DFT results

LaGa3 (space group Pmmn) by r²SCAN -> electron-phonon resistivity at 300 K 33.3 μΩ·cm
tetragonal As2 In4 N1 P1 (space group P-42m) by DFT-LDA -> softest optical mode frequency at q = 0 (negative if unstable) 57.75 cm-1
CdZn4SeTe4 (space group R3m), +2.4% biaxial strain in the (10-10) plane, other dimensions held by Stillinger-Weber (force field) (remark: without LO-TO splitting) -> highest Γ-point phonon frequency 288 cm-1
Cs2MoO2S2 (space group C2/c), -1.2% biaxial strain in the (001) plane by GGA-PBEsol -> computed minimum vertical band gap 2.421 eV
NbMoB2 (space group Pmc21) by r²SCAN -> dimensionless electron–phonon coupling λ_el-ph 0.769, electron mean free path at 300 K 4.457 nm
monoclinic Ca2 O8 Sn3 (space group C2/m) by optB88-vdW -> volume 14.4 Å³/atom
trigonal Au2 Ca1 Ge2 Y1 (space group P-3m1) by HSE -> bulk modulus 72 GPa
tetragonal Ag2 Mg1 Se4 Sn1 (space group P-42m), under uniaxial strain of -1.5% in the [001] direction by GGA-PBEsol -> DOS within ~0.2 eV of E_F 0.091 states/eV per atom, energy difference ΔE with respect to the unstrained lattice 0.439 meV per atom, longitudinal stress in uniaxial tension (+) or compression (−) -0.345 GPa
ZnLaScCd (space group F-43m) by HSE03 -> bulk modulus 57 GPa
rhombohedral Ga2 Mg1 Te4 (space group R-3m) by r²SCAN+D3(BJ) -> volume 30.7 Å³/atom
L12 PdCu3 (space group Pm-3m) by MEAM (force field) -> volume 12.0 Å³/atom [observed: volume = 12.56 Å³/atom (diffraction)]
orthorhombic Ag3 Ca1 Ga2 (space group Cmmm), ε_biax = +2% in the (001) plane, all other strains zero by MS2 -> DOS within ~0.2 eV of E_F 0.353 states/eV per atom